compound & symmetry & functional & V/N [Å3/atom] & measured \\
\hline
tetragonal LuBi2O4Cl & P4/mmm, No. 123 & rev-vdW-DF2 & 16.5 & volume = 16.18 Å³/atom (diffraction) \\